First-principles data

cubic NbIrPb (space group No. 216), in the unit cell of NbIrSn | evGW0@PBEsol | calculated minimum direct energy gap 1.982 eV
cubic IrBiS (space group No. 198) | HSE06 | calculated minimum direct energy gap 1.792 eV
trigonal Al6PAs2Sb3 (space group No. 156), -0.75% (0001) biaxial strain | HSE06 | calculated minimum direct energy gap 1.028 eV
rhombohedral ordered Mg0.5Cd0.5S (space group No. 160), external pressure of 6 GPa | r²SCAN | calculated minimum direct energy gap 2.667 eV
triclinic Na2BeGeSe3S (space group No. 1), -1.5% (001) biaxial strain | DD-RSH-CAM | calculated minimum direct energy gap 3.865 eV
rhombohedral ordered Mg0.25Cd0.75S (space group No. 160), -4.5% equibiaxial strain in (10-10), other strain components zero | HISS | calculated minimum direct energy gap 3.100 eV | strain energy per atom 48.05 meV per atom | mean in-plane stress σ_∥ (positive = tensile) -7.616 GPa
orthorhombic NbVO5 (space group No. 31), +0.8% (001) biaxial strain | r²SCAN | calculated minimum direct energy gap 2.393 eV
orthorhombic SiSSe (space group No. 65) | rVV10 | calculated minimum direct energy gap 1.920 eV
tetragonal ordered Sc0.5In0.5N (space group No. 129), -1.5% (001) biaxial strain | SCAN | calculated minimum direct energy gap 0.976 eV
YSeO3F (space group P21/m), +0.75% uniaxial strain along [100] | SCAN0 | calculated minimum direct energy gap 6.514 eV
Cs2CaTe2 (space group Ibam) | DD-PBE0 | calculated minimum direct energy gap 4.054 eV
Na3RbAg2Bi2 (space group Pm) | HSE06 | calculated minimum direct energy gap 0.884 eV
tetragonal potassium metaaluminate (space group No. 92) | r²SCAN | calculated minimum direct energy gap 4.586 eV
wurtzite CdSe (space group P63mc), at 2 GPa | WC | calculated minimum direct energy gap 0.521 eV [experiment: CdSe (hexagonal, P63mc) at ambient pressure: band gap = 1.7 eV]
rhombohedral Na2CdSnCl6 (space group No. 146) | HSE06 | calculated minimum direct energy gap 4.009 eV | hole effective mass (harmonic mean over directions) 1.528 m_e
tetragonal Ca2AlNbO6 (space group No. 87), in the unit cell of Sr2AlNbO6 | HSE06 | calculated minimum direct energy gap 4.810 eV
Rb3NbSeTe3 (space group R3m), +1.2% biaxial strain in the (0001) plane | B1WC | calculated minimum direct energy gap 2.099 eV
orthorhombic Ag2HgSnS2Se2 (space group No. 42), +2.4% equibiaxial strain in (001), other strain components zero | PBEsol0 | calculated minimum direct energy gap 1.055 eV
perovskite potassium metatantalate, +1.5% axial strain along [110] at fixed cross-section | LDA | calculated minimum direct energy gap 2.620 eV [experiment: unstrained KTaO3 (Pm-3m): smallest direct gap = 4.35 eV (single crystal, spectroscopic ellipsometry)]
rhombohedral ordered Cd0.8Zn0.2S0.4Te0.6 (space group No. 160) | PBE0 | calculated minimum direct energy gap 1.606 eV
rhombohedral Sr2LaTaO6 (space group No. 148), in the unit cell of Ba2LaTaO6 | r²SCAN | calculated minimum direct energy gap 4.396 eV
orthorhombic Sc5InN6 (space group No. 47) | HSE06 | calculated minimum direct energy gap 1.487 eV
NaBaSF (space group P4/nmm) | DD-PBE0 | calculated minimum direct energy gap 5.311 eV
triclinic Li2TlBiI4Br2 (space group No. 1) | PBEsol+D3(BJ) | calculated minimum direct energy gap 2.218 eV
CdZn4S4Se (space group R3m) | r2SCAN+rVV10 | calculated minimum direct energy gap 1.224 eV
MgGaAlSeS2Te (space group P1), +0.8% biaxial strain in the (001) plane | r²SCAN | calculated minimum direct energy gap 2.611 eV
tetragonal Ba3Bi2O5Se (space group No. 123), in the unit cell of Ba3In2O5Se | rMGGAC | calculated minimum direct energy gap 1.956 eV
InAl2P2Sb (space group I-4m2) | GW (G0W0@PBE) | calculated minimum direct energy gap 1.633 eV
LiCa2AgBr6 (space group R3) | HSE06 | calculated minimum direct energy gap 4.641 eV
rhombohedral Al2NP (space group No. 160), in the unit cell of Ga2NP | r2SCAN-L (remark: doubtful: the gap is so narrow that the bands may be crossed or inverted) | calculated minimum direct energy gap 0.042 eV
CuAu-ordered CuInS2 (space group P-4m2), +0.5% biaxial strain in the (001) plane | HSE06 | calculated minimum direct energy gap 1.172 eV | strain energy per atom 0.271 meV per atom | mean in-plane stress σ_∥ (positive = tensile) 0.401 GPa [experiment: unstrained CuInS2 (I-42d): band gap = 1.55 eV (bulk)]
BSe (space group R-3m), +1.6% biaxial strain in the (0001) plane | DD-r2SCANH | calculated minimum direct energy gap 3.859 eV